First-principles data

Calculations on Al4 Ti1 W1 (space group Amm2, #38) (+1% axial strain in the [001] direction) with MACE-MPA-0 (machine-learned potential) yield a cell volume per atom of 15.3 Å^3/atom.
With r²SCAN, we obtain for MgCdZn3Se5 (space group R3m) a cell volume per atom of 24.6 Å^3/atom.
With vdW-DF-C09, we obtain for Mo1 S1 Se1 (space group P3m1, #156) a cell volume per atom of 18.9 Å^3/atom.
With PBE+D3, we obtain for ε-bismuth oxide ((100)-plane biaxial strain: +0.5%) a cell volume per atom of 18.7 Å^3/atom. As measured, unstrained Bi2O3 (Pccn) has a volume of 17.62 Å³/atom (293 K, diffraction).
Calculations on Al2 Ga1 In1 O6 (space group R3, #146) (at p = 7.5 GPa) with MACE-MPA-0 (machine-learned potential) yield a cell volume per atom of 9.7 Å^3/atom.
With GGA-PBEsol, we obtain for N2 Nb1 Ta1 (space group P-6m2, #187) ((10-10)-plane biaxial strain: +2.4%) a cell volume per atom of 10.8 Å^3/atom.
With SevenNet-l3i5+D3(BJ) (machine-learned potential), we obtain for 2H-WSe2 (space group P63/mmc) (+1% uniaxial strain along [1-100]) a cell volume per atom of 20.1 Å^3/atom. Experiment gives unstrained WSe2 (P63/mmc) a volume of 20.26 Å³/atom (diffraction).
With GFN1-xTB (tight binding), we obtain for In6P3As2Sb (space group P-4m2) (at 2 GPa) a cell volume per atom of 27.3 Å^3/atom.
Calculations on Ag1 Al1 Ta6 (space group Pm-3, #200) ((001)-plane biaxial strain: +1.5%) with PET-OMat-S (machine-learned potential) yield a cell volume per atom of 18.2 Å^3/atom.
With GGA-PBEsol, we obtain for Rh1 Ru2 Si2 Y1 (space group Cmmm, #65) a cell volume per atom of 15.8 Å^3/atom.
With rev-vdW-DF2, we obtain for Re1 Se4 Sn1 (space group P2/m, #10) a cell volume per atom of 23.2 Å^3/atom.
With optB88-vdW, we obtain for lutetium oxide (Lu2O3) (space group R3m, #160) a cell volume per atom of 14.3 Å^3/atom. When Lu2O3 (I213) is measured, the volume is 14.02 Å³/atom (diffraction).
Calculations on Ca1 Hg1 Mg2 Te4 (space group R3m, #160) with GGA-PBE yield a cell volume per atom of 29.0 Å^3/atom.
Calculations on Cu1 Ta1 (space group R-3m, #166) with MACE-MPA-0 (machine-learned potential) yield a cell volume per atom of 15.3 Å^3/atom.
Calculations on N3 W2 Zr1 (space group P3m1, #156) with PET-OMAD-S (machine-learned potential) yield a cell volume per atom of 12.6 Å^3/atom.
Calculations on Ge1 S1 Se1 Zn1 (space group P-6m2, #187) with rev-vdW-DF2 yield a cell volume per atom of 26.7 Å^3/atom.
With SCAN, we obtain for zinc-blende CdSe (space group F-43m) a cell volume per atom of 28.7 Å^3/atom. Experimentally, CdSe (P63mc) has a volume of 28.05 Å³/atom (diffraction).
With PBE+D3(BJ), we obtain for fluorite-type strontium chloride (Pbcn before structural optimization) a cell volume per atom of 28.4 Å^3/atom. As measured, it has a volume of 28.23 Å³/atom (diffraction).
Calculations on Hf2 Nb1 O8 Zr1 (space group Pmm2, #25) (+1% axial strain in the [100] direction) with GGA-PBEsol yield a cell volume per atom of 10.8 Å^3/atom.
Calculations on yttrium tantalate (YTaO4) (space group I-4m2, #119) with MACE-MPA-0 (machine-learned potential) yield a cell volume per atom of 15.2 Å^3/atom. Measurements on YTaO4 (P2/c) find a volume of 12.25 Å³/atom (diffraction).
Calculations on Ag1 As1 Hg1 S3 (space group Cc, #9) ((001)-plane biaxial strain: -0.5%) with PET-OMat-S (machine-learned potential) yield a cell volume per atom of 23.5 Å^3/atom. Experimentally, unstrained Ag1 As1 Hg1 S3 (Cc) has a volume of 21.86 Å³/atom (diffraction).
Calculations on 4H-silicon carbide (at p = 9 GPa) with GGA-PBE yield a cell volume per atom of 10.1 Å^3/atom. Measurements on SiC (R3m) at ambient pressure find a volume of 10.33 Å³/atom (diffraction).
With GGA-PBEsol, we obtain for Ge3 Hf2 O10 (space group C2/m, #12) a cell volume per atom of 10.7 Å^3/atom.
With r²SCAN, we obtain for lead zirconate (PbZrO3) (space group Cmcm, #63) a cell volume per atom of 14.2 Å^3/atom. When PbZrO3 (Pbam) is measured, the volume is 14.27 Å³/atom (100 K, diffraction).
Calculations on O6 Sr2 Ti1 Zr1 (space group Pmm2, #25) with MACE-MPA-0 (machine-learned potential) yield a cell volume per atom of 13.8 Å^3/atom.
With PBE+D3(BJ), we obtain for Ge3 Si1 (space group P3m1, #156) a cell volume per atom of 22.3 Å^3/atom.
With rigid-ion Morse (force field), we obtain for Ge1 Ni4 O8 Ti1 (space group F-43m, #216) (remark: not the ground state) a cell volume per atom of 10.4 Å^3/atom.
Calculations on rock-salt LaS (space group Fm-3m) with DFT-LDA yield a cell volume per atom of 24.2 Å^3/atom. Experiment gives it a volume of 25.08 Å³/atom (diffraction).
Calculations on Ni4 Sb4 Y1 Yb3 (space group P-43m, #215) (at p = 12 GPa) with MACE-MPA-0 (machine-learned potential) yield a cell volume per atom of 18.8 Å^3/atom.
With MACE-MPA-0+D3(BJ) (machine-learned potential), we obtain for Al2 Ga1 In1 N4 (space group P-4m2, #115) a cell volume per atom of 11.8 Å^3/atom.
Calculations on ditantalum silicide (Ta2Si) (space group I4/mcm, #140) ((100)-plane biaxial strain: +3%) with GGA-PBEsol yield a cell volume per atom of 16.4 Å^3/atom.
With GGA-PBE, we obtain for Fe2 In1 Lu2 (space group P4/mbm, #127) a cell volume per atom of 19.7 Å^3/atom.